Calculations on ordered PtS0.5Se1.5 in P-3m1 (P-3m1 order with 25% unlike pairs) with PBE+D3(BJ) yield an E_f of -0.39 eV atom⁻¹.

With DFT-PBEsol, we obtain for cubic BaTiO3 in Pm-3m (+2% uniaxial strain along [111]) an electron effective mass m* of 0.57 m0. In the lab, BaTiO3 (P4mm) shows an electron mass of 6.5 m_e (n-type).

Calculations on MoN6Nb5 in Amm2 (+1% uniaxial strain along [010]) with DFT-PBE yield a D(E) averaged from about 0.4 eV below to about 0.4 eV above EF of 0.232 states/eV per atom, a strain energy of 1.502 meV/atom and a uniaxial stress σ (positive in tension) of 4.749 GPa.

With DFT (LDA), we obtain for Cu2ZnSnSe4 in I-42m an atomic volume of 22.6 Å^3/atom. In the lab, it shows a volume of 22.93 Å³/atom (diffraction).

Calculations on HfTi2Ni3Sn3 in Imm2 (+1.6% uniaxial strain along [001]) with DFT-PBE (remark: doubtful) yield an electron effective mass m* of 0.71 m0.

Calculations on ordered Hf0.5Zr0.5N in P4/mmm with PET-OMAD-S (machine-learned potential) yield a C44 of 106.2 GPa, a Poisson's ratio νH in the Hill approximation of 0.260, a speed of sound (longitudinal, polycrystalline) of 6.483 km s⁻¹, a transverse elastic wave velocity in the polycrystal of 3.691 km s⁻¹ and a Debye temperature from elastic constants of 540.1 K.

With DFT-PBE, we obtain for AgIn2Sn in R3m a D(E) averaged from about 0.2 eV below to about 0.2 eV above EF of 0.420 states/eV per atom.

Calculations on SSe5Sn3 in P3m1 with PBE+D3(BJ) yield a calculated minimum direct band gap of 0.790 eV. Measurements on SSe5Sn3 (alloy, P-3m1) find an optical gap of 1.41 eV (300 K, piezoreflectance).